We ran r2SCAN+D3(BJ) on orthorhombic AuScTe3 in Cmc2_1 and found that its N(E) within ~0.2 eV of E_F is 0.458 states/eV per atom. We ran DFT-HSE06 on tetragonal Au2CaGaMg in I-4m2 and found that its N(E) within ~0.2 eV of E_F is 0.433 states/eV per atom. When D019 Fe3Sn (-1% uniaxial deformation along [1-100]) is calculated with DFT-r2SCAN, the N(E) within ~0.2 eV of E_F is 0.530 states/eV per atom, the near-E_F spin polarization is -31.29 % and the highest spin moment of any atom is 2.793 μB. In experiments on unstrained Fe3Sn (P63/mmc), the ordered moment is 2.27 μB (single crystal, for Fe, 2 K, SQUID saturation magnetisation per Fe). We ran MS-B86bl on Sr2Zn2Al in Immm and found that its N(E) within ~0.2 eV of E_F is 0.574 states/eV per atom.